Calculated properties

CsKHgSe2 (I-4m2)
functional: DFT-HSE06
computed direct band gap: 0.951 eV

LiTlS (P3m1)
functional: DFT-HSE06
computed direct band gap: 2.597 eV

Be3Se4Zn (No. 215), at 8 GPa
functional: DD-r2SCANH
computed direct band gap: 3.812 eV

CoIO6Sr (No. 149)
functional: DFT-r2SCAN
computed direct band gap: 2.221 eV

anatase-type O2Zr (No. 141), +2.4% biaxial strain in the (110) plane
functional: CAM-B3LYP
computed direct band gap: 8.921 eV
expt.: unstrained O2Zr (monoclinic, P21/c): smallest direct gap = 5.3 eV (electron energy loss spectroscopy)

BGa2N2P (No. 44), +1% uniaxial strain along [001]
functional: HSEsol
computed direct band gap: 2.283 eV

Be4Te3Se (Amm2), +1% biaxial strain in the (010) plane
functional: HISS
computed direct band gap: 2.869 eV
E_strained − E_unstrained: 1.539 meV atom⁻¹
mean in-plane stress σ_∥ (positive = tensile): 1.114 GPa

Cl4K2Te (No. 139)
functional: PBE0
computed direct band gap: 3.964 eV

CdPtSn2O6 (Cmmm), at 1.5 GPa
functional: DFT-HSE06
remark: doubtful
computed direct band gap: 1.572 eV

rhombohedral perovskite GaLaO3, +2.4% uniaxial strain along [1-100]
functional: DFT-HSE06
computed direct band gap: 5.397 eV
expt.: unstrained GaLaO3 (orthorhombic perovskite, Pnma): band gap = 4.4 eV

PbCl4 (C2/c), at 1.5 GPa
functional: HSE06+D3(BJ)
computed direct band gap: 2.955 eV

ordered CdSn0.5Si0.5N2 (No. 82)
functional: HISS
computed direct band gap: 2.826 eV